Computed values

Task: estimate the MS-B86bl result for Ba2 Ca1 Sr1 Te4 in No. 139.
Answer: average volume per atom 41 A^3/atom

Q: What does HISS give for Ag2HgSnS4 in I-42m (+0.5% uniaxial strain along [001])?
A: The average volume per atom is 25 A^3/atom.

Q: What does r2SCAN give for Hf1 N1 Ti2 in No. 65?
A: The average volume per atom is 15 A^3/atom.

Task: estimate the rSCAN result for Hf2 S1 in No. 194 (under biaxial strain of -0.75% in the (0001) plane).
Answer: average volume per atom 19 A^3/atom

Q: What does r2SCAN+D3(BJ) give for 2H-NbS2?
A: The average volume per atom is 19 A^3/atom.

Q: What does PBEsol give for Al2 Ge1 S1 in No. 122 (under biaxial strain of -1.5% in the (110) plane)?
A: The average volume per atom is 21 A^3/atom.

Q: What does PBEsol give for rhombohedral perovskite KNbO3 (under biaxial strain of +1% in the (0001) plane)?
A: The average volume per atom is 13 A^3/atom.
Experiment gives unstrained KNbO3 (P4mm) a volume of 12.98 Å³/atom (diffraction).

Q: What does r2SCAN give for Ge1 Hf1 O4 in No. 141?
A: The average volume per atom is 12 A^3/atom.
As measured, Ge1 Hf1 O4 (I41/a) has a volume of 10.34 Å³/atom (diffraction).